Simulation summary

monoclinic Al3GaO8Zn2 (Cm), uniaxial strain ∥ [001]: -2% by SevenNet-l3i5 (machine-learned potential) => V/N 10.3 Å3/atom
cubic dimagnesium stannide by PBEsol => V/N 25.4 Å3/atom [observed: volume = 25.73 Å³/atom (diffraction)]